| crystal | symmetry | case | experimental value | functional | average volume per atom [Å^3/atom] |
|---|---|---|---|---|---|
| KRbI2O6 | Pm, No. 6 | - | - | HSE06 hybrid DFT | 18.7 |
| Ca3ZnO4 | Cmmm, No. 65 | uniaxial [001] strain of -0.8% | - | rigid-ion Morse (force field) | 12.5 |
| P8Se3S | Cm, No. 8 | - | - | r2SCAN+D3(BJ) | 20.7 |
| CsTlTeSe4 | Cm, No. 8 | - | - | DFT-LDA | 30.2 |
| sphalerite-type cadmium telluride | - | uniaxial [001] strain of +2% | unstrained CdTe (F-43m): volume 34.01 Å³/atom (diffraction) | Stillinger-Weber (force field) | 34.7 |
| K6OSI2 | Fm-3m, No. 225 | - | - | r2SCAN meta-GGA | 35.5 |
| YNi2Ga | P63/mmc, No. 194 | - | - | SevenNet-0 (machine-learned potential) | 16.4 |
| BiSO | I4/mmm | - | - | SevenNet-0 (machine-learned potential) | 19.3 |
| MgPd5 | Cmmm | - | - | DFT (PBEsol) | 14.7 |
| NiSnGe | F-43m, No. 216 | - | - | optPBE-vdW | 18.7 |
| Fe2CoPtNi2 | P4mm, No. 99 | -0.8% biaxial strain parallel to (110) | - | DFT (PBEsol) | 11.6 |
| copper gallium sulfide | P63/mmc, No. 194 | - | CuGaS2 (I-42d): volume 18.75 Å³/atom (diffraction) | SevenNet-l3i5 (machine-learned potential) | 19.9 |
| Cu5Ge | R32, No. 155 | - | - | PET-OMat-S (machine-learned potential) | 12.4 |
| ScAuGe | P63mc | -1% uniaxial strain along [11-20] | unstrained ScAuGe (P63mc): volume 18.34 Å³/atom (diffraction) | DFT (PBEsol) | 18.1 |
| In3AlN4 | P-43m, No. 215 | +1% biaxial strain parallel to (001) | - | DFT (PBEsol) | 14.1 |
| Al6P2As3Sb | Pmm2, No. 25 | - | - | DFT (PBEsol) | 22.9 |